{"formula": "Mn2GaSn", "sg": "P4/mmm", "xc": "DFT-r2SCAN", "volume [A^3/atom]": 16.6}
{"formula": "Cs5CI4", "sg": "P-1", "xc": "DFT-r2SCAN", "volume [A^3/atom]": 48.1}
{"formula": "PaTh3La3O13", "sg": "R-3", "xc": "DFT-r2SCAN", "volume [A^3/atom]": 15.7}
{"formula": "VTa3", "sg": "Pmm2", "xc": "DFT-r2SCAN", "volume [A^3/atom]": 17.2}
{"formula": "SnAlNi3", "sg": "C2/m", "xc": "DFT-r2SCAN", "volume [A^3/atom]": 13.4}
{"formula": "Ir3Cr2Ti", "sg": "Cmmm", "xc": "DFT-r2SCAN", "volume [A^3/atom]": 14.0}
{"formula": "Zn3Be3P4", "sg": "Pmm2", "xc": "DFT-r2SCAN", "volume [A^3/atom]": 15.8}
{"formula": "GeSbAsSe5", "sg": "Pna21", "xc": "r²SCAN+rVV10", "volume [A^3/atom]": 26.6}
{"formula": "SnBa2O3", "sg": "P21/c", "xc": "DFT-r2SCAN", "volume [A^3/atom]": 22.1}
{"formula": "Be3MgO4", "sg": "Cmc21", "xc": "DFT-HSE06", "volume [A^3/atom]": 7.6}
{"formula": "Fe2MgY", "sg": "P63/mmc", "xc": "DFT-r2SCAN", "volume [A^3/atom]": 19.3}
{"formula": "InTlCs2O4", "sg": "I-4", "xc": "DFT-r2SCAN", "volume [A^3/atom]": 21.5}
{"formula": "Th14Hf7TiO44", "sg": "P1", "xc": "DFT-r2SCAN", "volume [A^3/atom]": 13.8}
{"formula": "HfAl2Te5", "sg": "Pnma", "xc": "r²SCAN+rVV10", "volume [A^3/atom]": 32.4}
{"formula": "Zr2AgSi", "sg": "P-1", "xc": "DFT-r2SCAN", "volume [A^3/atom]": 19.0}
{"formula": "Ga2Zn2O5", "sg": "C2/m", "xc": "DFT-r2SCAN", "volume [A^3/atom]": 10.2}
{"formula": "BiBO3", "sg": "R-3c", "xc": "r²SCAN+rVV10", "volume [A^3/atom]": 12.9, "experimental value": "BiBO3 (P21/c): volume = 13.07 Å³/atom (diffraction)"}
{"formula": "Ni3ScF15", "sg": "P63/mcm", "xc": "DFT-r2SCAN", "volume [A^3/atom]": 18.6}
{"formula": "Ir2SnO6", "sg": "Pbcn", "xc": "r²SCAN+rVV10", "volume [A^3/atom]": 11.0}
{"formula": "GaFe2Rb3O6", "sg": "P21", "xc": "DFT-r2SCAN", "volume [A^3/atom]": 16.8}
{"formula": "Mn2NiLaN3", "sg": "I4/mmm", "xc": "DFT-r2SCAN", "volume [A^3/atom]": 12.3}
{"formula": "bcc elemental bismuth", "case": "non-spin-polarized", "xc": "r²SCAN+rVV10", "volume [A^3/atom]": 30.6, "experimental value": "Bi (R-3m): volume = 35.39 Å³/atom (diffraction)"}
{"formula": "Be2Cu2GeO5", "sg": "R-3m", "xc": "DFT-r2SCAN", "volume [A^3/atom]": 11.0}
{"formula": "Cu11O16As2", "sg": "P-1", "xc": "r²SCANh", "volume [A^3/atom]": 10.7}